First-principles data

Cu2SiS3 (Cmc21) by r²SCAN+rVV10 → mean atomic volume 17.2 Å3/atom
Rb2SiGeH6 (Pm) by DFT (PBEsol) → lowest zone-centre optic mode frequency (negative when imaginary) 47.86 cm^-1, orientationally averaged electronic relative permittivity εr,∞ 3.902, n∞ (orientational average) 1.975
NaBa2AgBr6 (R3) by DFT (PBEsol) (remark: doubtful) → directionally averaged hole effective mass (harmonic mean) 2.418 m0
Nb2CoNi5 (C222) by MACE-MPA-0 (machine-learned potential) → mean atomic volume 12.5 Å3/atom
BeCu2SnSeS3 (P1) by PBEsol+D3(BJ) → directionally averaged hole effective mass (harmonic mean) 0.311 m0
4Hb-tantalum(IV) sulfide (P63/mmc), -2.25% equibiaxial strain in (11-20), other strain components zero by DFT-LDA → mean density of states in a window of roughly ±0.4 eV centred on EF 0.509 states/eV per atom
scheelite calcium tungsten oxide, uniaxially strained by +2% along [001], zero transverse strain by DFT (PBEsol) (remark: without LO-TO splitting) → top zone-centre optical mode 903 cm^-1; vs measured: unstrained CaWO4 (scheelite, I41/a): highest zone-centre phonon = 912 cm⁻¹ (quoted from earlier observation)
Co2Ni4In2BC (I4/mmm), in the unit cell of Ir2Ni4In2BC by SevenNet-l3i5 (machine-learned potential) → lowest zone-centre optic mode frequency (negative when imaginary) -88.88 cm^-1
wurtzite zinc telluride, +1.5% isotropic strain within the (10-10) plane by optB88-vdW → ΔE vs. the undeformed cell 3.223 meV atom⁻¹, average in-plane normal stress (+ tensile, − compressive) 1.178 GPa
Ir5Pt3 (P4/mmm), external pressure of 2.5 GPa by DFT (r2SCAN) → lowest zone-centre optic mode frequency (negative when imaginary) 50.41 cm^-1
HgScAu2Si2 (P-6m2), +1.5% isotropic strain within the (0001) plane by DFT (r2SCAN) → mean atomic volume 18.7 Å3/atom
carbon ditelluride (CTe2) (Pa-3) by HSE06+D3 → calculated minimum direct band gap 2.211 eV
Hg2GeTe4 (I-4) by SevenNet-l3i5 (machine-learned potential) → lowest zone-centre optic mode frequency (negative when imaginary) 34.33 cm^-1
LiMgCuSn (F-43m), in the unit cell of LiMgPtSn by DFT (PBEsol) → mean density of states in a window of roughly ±0.2 eV centred on EF 0.180 states/eV per atom, average Fermi velocity 8.240 10⁵ m/s, unscreened plasma energy averaged over polarisation directions 4.480 eV, ⟨ρλ⟩ (orientational average) 21.85 10⁻¹⁶ Ω m²
TiGeO4 (I-4m2), -2% isotropic strain within the (001) plane by HSE06+BSE → binding energy of the lowest zero-momentum exciton 0.439 eV, photon energy of the first optically allowed exciton resonance 3.945 eV, index of refraction n at a wavelength of 589 nm accounting for electron-hole attraction 2.310
MgCd2WO6 (R3), external pressure of 5 GPa by MACE-MPA-0+D3(BJ) (machine-learned potential) → mean atomic volume 11.5 Å3/atom
ZrCo3Al2 (P4/mmm) by DFT (r2SCAN) → mean density of states in a window of roughly ±0.4 eV centred on EF 0.536 states/eV per atom, highest phonon frequency at q = 0 for the cell used in the calculation 386.6 cm^-1
AlN (Fm-3m) by hybrid DFT (HSE06) (remark: doubtful: it includes the strain energy of another functional's geometry) → total energy per atom referenced to the wurtzite (B4) structure 156.6 meV atom⁻¹
PbCdSn2Se4 (C2/m), +3% isotropic strain within the (010) plane by hybrid DFT (HSE06) → calculated minimum direct band gap 1.089 eV, ΔE vs. the undeformed cell 11.50 meV atom⁻¹, average in-plane normal stress (+ tensile, − compressive) 2.075 GPa
Au2P2SeS3 (Cm) by rVV10 → formation energy from the elements -0.12 eV per atom
ScIr2Ga (Fm-3m), -2% biaxial strain in the (110) plane by SCAN+rVV10 → calculated Eg 0.00 eV
Mg2Al2Se3Te2 (P-3m1) by DFT-LDA → mean atomic volume 24.9 Å3/atom
BeO (F-43m), -1% biaxial strain in the (110) plane by DFT (r2SCAN) → calculated minimum direct band gap 8.625 eV; vs measured: unstrained BeO (P63mc): band gap = 10.5 eV (300 K, average over anisotropy)
TiTaWMo (Pmmm) by DFT (PBEsol) → bulk modulus K 223 GPa